First-principles data

The (001) surface of ZrGe in Fm-3m (5.4 Å film) was studied in GGA-PBEsol, where its mean density of states in a window of roughly ±0.2 eV centred on E_F equals 0.418 states/eV per atom. Re substituting for Mo in HfZrWMo3 in R3m (1 in 12) was studied in r2SCAN meta-GGA, where its mean density of states in a window of roughly ±0.4 eV centred on E_F equals 0.485 states/eV per atom. Within GGA-PBEsol, the neutral nitrogen vacancy (site 1 of 2) in β-silicon nitride in P6_3/m (28-site supercell) is found to have a net μ_spin per cell of 0.999 μB and a max. atomic spin moment m_s of 0.101 μB. Within HSE06@PBE, BYNO (Ba2YNbO6) in Fm-3m is found to have a calculated direct band gap of 4.880 eV. In the lab, Ba2YNbO6 (Fm-3m) shows a band gap of 3.8 eV (powder, diffuse reflectance). a LaIrP(110) slab in I4_1md (7.3-Å-thick slab) was studied in GGA-PBEsol, where its E_vac − E_F equals 3.51 eV. Within GGA-PBEsol, the neutral tungsten self-interstitial in tungsten(VI) oxide (WO3) in P4/mmm ((001)-oriented, in-plane biaxial strain of -0.5%, supercell size 32 atoms) is found to have a displacement d_max of the most displaced host atom of 0.581 Å. A sheet of VSn2PtS8 in P2 (1 layer) was studied in vdW-DF2 (remark: doubtful: the cell's symmetry or starting geometry may have kept it from a lower structure), where its mean density of states in a window of roughly ±0.2 eV centred on E_F equals 0.267 states/eV per atom. Within vdW-DF-C09, the neutral strontium vacancy in strontium disilicide (SrSi2) in R-3m (36-site supercell) is found to have a mean density of states in a window of roughly ±0.4 eV centred on E_F of 0.205 states/eV per atom. a PtNiGeSi(010) slab in P2_1/m (5.4-Å-thick slab) was studied in GGA-PBEsol, where its mean density of states in a window of roughly ±0.2 eV centred on E_F equals 0.574 states/eV per atom. a diamond-cubic germanium(001) slab in Fd-3m (d_slab = 8.6 Å, hydrogen termination) was studied in DFT-LDA, where its E_vac − E_VBM equals 4.87 eV. Within r2SCAN meta-GGA, an oxygen dopant on a nitrogen site (next to 3 Mg and 1 Sn) in magnesium tin nitride (MgSnN2) in R3m (site fraction 1/14) is found to have a unit-cell edge length a of 3.421 Å, a lattice parameter c of 16.75 Å, an average distance from the dopant site to its 4 nearest neighbors of 2.094 Å and a relative variation of the volume per atom of 0.661 %. Within PW91, Sc2GaAlO6 in R3 (remark: doubtful) is found to have a hole effective mass m_h* harmonically averaged over directions of 1.087 m0. a CaAl2Ge2(11-20) slab in P-3m1 (6.3-Å-thick slab) was studied in PBEsol+D3(BJ) (remark: doubtful: it includes the strain energy of another functional's geometry), where its γ_surf equals 1.26 J m-2. Within GGA-PBE, Zr5CuSn3 in P6_3/mcm is found to have a calculated VBM–CBM gap of 0.00 eV. a MgSn2O3(010) slab in P2_1/m (4.0-Å-thick slab) was studied in GGA-PBE, where its γ_surf equals 0.26 J m-2. a delta-Ni2Al3(0001) slab (14.8-Å-thick slab) was studied in GGA-PBE, where its γ_surf equals 1.69 J m-2.